{"compound": "LaTi2TaO8", "space_group": "#119", "method": "r²SCAN", "cell volume per atom [A^3/atom]": 13}
{"compound": "SrAgBi", "space_group": "#109", "method": "WC", "cell volume per atom [A^3/atom]": 30, "measured": "SrAgBi (P63/mmc): volume = 29.10 Å³/atom (diffraction)"}
{"compound": "platinum monoboride (PtB)", "space_group": "#141", "method": "optB88-vdW", "cell volume per atom [A^3/atom]": 11, "measured": "PtB (P63/mmc): volume = 9.91 Å³/atom (diffraction)"}
{"compound": "Zr2Al", "space_group": "#38", "method": "HISS", "cell volume per atom [A^3/atom]": 21}